Q: What does GGA-PBEsol give for PbCr2O5 [P21/m] (remark: not the ground state)?
A: The total magnetic moment per atom is 0.0 μ_B/atom.

Task: estimate the BEEF-vdW result for r-boron nitride [R3m] (under 6 GPa).
Answer: V/N 8 Å3/atom
As measured, BN (F-43m) at ambient pressure has a volume of 5.91 Å³/atom (diffraction).

Task: estimate the optB88-vdW result for Pb5GaMg4 [P4/mmm] (remark: doubtful: it includes the strain energy of another functional's geometry).
Answer: formation enthalpy 0.0 eV per atom

Task: estimate the PBEsol+SOC result for Er2CuO4 [I4/mmm].
Answer: average DOS within approximately ±0.2 eV of the Fermi level 0.876 states/eV per atom, largest local spin magnetic moment μ_spin 2.721 Bohr magnetons and largest single-atom μ_orb (magnitude) 3.317 Bohr magnetons

Task: estimate the r2SCAN meta-GGA result for RhLa2CaO6 [R-3] ((0001)-plane biaxial strain: -1.5%).
Answer: strain component in the direction normal to (0001) 1.391 %

Task: estimate the mBJ result for Ge4SSe3 [Pm] (uniaxial strain ∥ [010]: +2%).
Answer: effective mass of electrons 0.29 m_e

Task: estimate the SCAN result for C15 Cr2Nb [Fd-3m] (uniaxial strain ∥ [110]: +2%).
Answer: average DOS within approximately ±0.2 eV of the Fermi level 1.033 states/eV per atom

Task: estimate the r2SCAN meta-GGA result for WTa2B6 [R-3m] (+2% strain along the [11-20] axis, no transverse cell relaxation).
Answer: average nearest-neighbor distance 1.971 Å, shortest W–neighbor distance in the first coordination shell 2.434 Å and longest W bond length in the first coordination shell 2.454 Å

Task: estimate the PET-MAD-S 1.6 (machine-learned potential) result for Ge3Si4C3 [R3m].
Answer: V/N 15 Å3/atom

Task: estimate the GGA-PBEsol result for PtSnMoTe6 [Cm].
Answer: formation enthalpy -0.2 eV per atom

Q: What does HSE06+D3 give for BiSb3S2Se2Te2 [Pm] (uniaxial strain ∥ [100]: -3.6%)?
A: The a-axis length is 6.805 Å, the lattice constant b is 4.104 Å, the c-axis lattice parameter is 10.52 Å, the volumetric mass density is 6.118 g/cm^3, the average nearest-neighbor distance is 2.763 Å and the shortest Se–neighbor distance in the first coordination shell is 2.940 Å.

Q: What does MACE-MPA-0 (machine-learned potential) give for Co2RhIr3W4 [C2]?
A: The lowest zone-centre optic mode frequency (negative when imaginary) is 70.17 cm^-1.

Task: estimate the r2SCAN meta-GGA result for Sn4Mg2Se5Te [P3m1].
Answer: V/N 26 Å3/atom

Task: estimate the DFT-LDA result for Fe5GaAl4 [P4/mmm] (remark: doubtful: it includes the strain energy of another functional's geometry).
Answer: formation enthalpy -0.4 eV per atom

Q: What does GGA-PBEsol give for Na2SrSiTe4 [I222]?
A: The calculated electronic band gap is 1.0 eV.

Q: What does rVV10 give for C8H22N2O20 [P-1] (under 4.5 GPa)?
A: The longest C bond length in the first coordination shell is 1.293 Å and the volumetric strain is -15.34 %.